First-principles data

rhombohedral ruthenium iron sulfide Ru₃Fe₃S₈ (space group #166) | r²SCAN+rVV10 | density of states within about 0.4 eV of the Fermi level: 0.785 states/eV per atom | spin polarisation near the Fermi level: 5.88 % | largest spin moment on one atom: 2.596 μB
M'-YTaO4 (space group P2/c), -2.25% biaxial strain in the (001) plane | GGA-PBEsol | electron effective mass: 1.79 electron masses
SnO2 (space group I4/m), -1.6% uniaxial strain along [001] | GGA-PBE | mean transverse strain: 0.517 %
tetragonal CaZrO₂Se (space group #123) | GGA-PBEsol | density: 4.455 g/cm³ | mean distance to the nearest neighbour: 2.344 Å | lattice constant a: 4.085 Å | lattice constant c: 5.410 Å | mean distance from the Ca site to its 12 nearest neighbours: 3.223 Å
FePtNi2 (space group Cmmm) | MACE-MPA-0 (machine-learned potential) (remark: without LO-TO splitting) | highest zone-center phonon: 259 cm⁻¹
rhombohedral B₂NAs (space group #160) | r²SCAN | density of states within about 0.2 eV of the Fermi level: 0.032 states/eV per atom
trigonal molybdenum palladium platinum silicide Mo₃PdPt₂Si₃ (space group #156) | PET-OMat-S (machine-learned potential) | lowest optical phonon at the zone centre (negative if imaginary): 26.95 cm⁻¹
tetragonal cadmium mercury selenide Cd₃Hg₂Se₅ (space group #119), biaxially strained by -1.2% in the (110) plane | GGA-PBEsol | energy relative to the unstrained cell: 1.136 meV/atom | mean in-plane stress, positive in tension: -0.496 GPa
B8 BeTe | WC | volume: 19 Å³ per atom
PbCdS2 (space group I4/mcm), at 4.5 GPa | GGA-PBE | volume: 22 Å³ per atom
orthorhombic strontium lead zirconium oxide SrPbZr₂O₆ (space group #25) | GGA-PBEsol | hole mass (harmonic mean over directions): 0.836 m_e
NdVO3 (space group Pm-3m), at 1.5 GPa | GGA-PBEsol | volume: 11 Å³ per atom; vs lab value: NdVO3 (Pm-3m) at ambient pressure: volume 11.77 Å³/atom (diffraction)
In2Al4N5Sb (space group P3m1) | optB88-vdW (remark: doubtful: it includes the strain energy of another functional's geometry) | formation energy: -1.0 eV per atom
monoclinic Ni₃AuCu₂Sn₂ intermetallic (space group #6), biaxially strained by +2.4% in the (001) plane | GGA-PBEsol | volume: 14 Å³ per atom
hexagonal AuNi₂Sn intermetallic (space group #187) | SevenNet-l3i5 (machine-learned potential) | bulk modulus: 142 GPa
tetragonal sodium scandium oxide NaScO₂ (space group #141) | vdW-DF | volume: 12 Å³ per atom; vs lab value: NaScO2 (R-3m): volume 11.77 Å³/atom (diffraction)
In2O3 (space group Pbcn), +1.5% biaxial strain in the (001) plane | DFT-LDA (remark: doubtful) | hole mass (harmonic mean over directions): 2.441 m_e
Sr3EuSi8 (space group R32) | GGA-PBE | largest spin moment on one atom: 6.781 μB
InAlAs2 (space group Amm2) | MACE-MPA-0 (machine-learned potential) | shear modulus (Hill average): 32.21 GPa | Young's modulus (Hill average): 84.03 GPa | Poisson's ratio (Hill average): 0.304 | longitudinal speed of sound in a polycrystal: 4.473 km/s | transverse speed of sound in a polycrystal: 2.372 km/s | elastic Debye temperature: 285.4 K
rhombohedral ReSSe (space group #160) | optB88-vdW | density of states within about 0.2 eV of the Fermi level: 0.876 states/eV per atom | mean Fermi velocity: 2.773 10⁵ m/s
MnCoV4O12 (space group C2) | PBE+U | volume: 15 Å³ per atom
IrCuAl (space group Pmmm) | MACE-MPA-0 (machine-learned potential) | volume: 16 Å³ per atom
In3AsSb2 (space group I-4m2) | PBE+D3 | formation energy: -0.2 eV per atom
Ni4B3 (space group C2/c), +1.5% biaxial strain in the (100) plane | GGA-PBEsol | density of states within about 0.4 eV of the Fermi level: 0.445 states/eV per atom
rhombohedral chromium vanadium oxide CrVO₃ (space group #161), +1.5% shear deformation between [11̄00] and [112̄0] | GGA-PBE | density of states within about 0.2 eV of the Fermi level: 0.500 states/eV per atom | spin polarisation near the Fermi level: -100 % | largest spin moment on one atom: 2.104 μB | energy relative to the unstrained cell: 0.594 meV/atom | shear stress: 1.258 GPa
tetragonal yttrium bismuth aluminum oxide YBiAl₂O₆ (space group #121) | rVV10+U | volume: 11 Å³ per atom
TaRhIr2 (space group P4/mmm) | SevenNet-0 (machine-learned potential) | volume: 15 Å³ per atom
hexagonal ruthenium silver sulfide Ru₃AgS₃ (space group #176), keeping the Mo₃AgS₃ lattice | DFT-LDA | density of states within about 0.4 eV of the Fermi level: 0.708 states/eV per atom
MoSeTe, free-standing 2D crystal, keeping the HfSeTe lattice | GGA-PBEsol (remark: doubtful) | work function: 5.0 eV
Mn4Ni3Pd (space group Im-3m) | GGA-PBEsol | magnetic moment: 0.0 μB per atom
tetragonal Mg₄STe₃ (space group #115), biaxially strained by -0.75% in the (001) plane | GGA-PBE | lowest optical phonon at the zone centre (negative if imaginary): 44.95 cm⁻¹
alpha-TiO | DFT-LDA | lattice constant a: 9.140 Å | lattice constant b: 4.090 Å | lattice constant c: 5.712 Å | density: 5.204 g/cm³ | mean distance to the nearest neighbour: 2.003 Å | β of the conventional cell: 107.4 °; vs lab value: a = 9.342 Å (polycrystal, powder XRD, on the paper's own axes), density 4.93 g/cm³ (α, monoclinic, theoretical density)